compound & symmetry & method & bulk modulus [GPa] & experiment \\
\hline
SbSe$_{2}$ & C2/m & r²SCAN+D4 & 27 & - \\
Cu$_{16}$CoIn$_{7}$O$_{32}$ & P1 & r²SCAN+U & 168 & - \\
Zn$_{4}$Se$_{3}$S & I$\bar{4}$2m & r²SCAN+rVV10 & 71 & - \\
Ta$_{6}$S & P$\bar{1}$ & r²SCAN+rVV10 & 211 & - \\
Zr$_{4}$BN$_{3}$ & R$\bar{3}$m & r²SCAN+rVV10 & 236 & - \\
Ba$_{3}$ZrTi$_{2}$O$_{9}$ & P6$_{3}$/mmc & r2SCAN & 150 & - \\
La$_{3}$GdO$_{6}$ & Ia$\bar{3}$ & r2SCAN & 122 & - \\
FeSn$_{3}$ & Cmce & r2SCAN & 58 & - \\
ZnPSeS$_{2}$ & C2/m & r2SCAN & 24 & - \\
Mo$_{2}$BC (molybdenum boron carbide) & Cmcm & r2SCAN & 333 & - \\
CaAl4S7 & Pmn21 & r2SCAN & 22 & - \\
La$_{3}$Ru$_{8}$B$_{6}$ & Fmmm & r2SCAN & 198 & - \\
LuMnRu & Imma & r2SCAN & 123 & - \\
Nb$_{3}$V & Cmcm & PBEsol & 183 & - \\
perovskite strontium ferrate(IV) & - & r²SCAN+rVV10 & 161 & bulk modulus = 146 GPa \\
Ba$_{2}$Cr$_{3}$As$_{2}$O$_{2}$ & I4/mmm & r²SCAN+rVV10 & 77 & - \\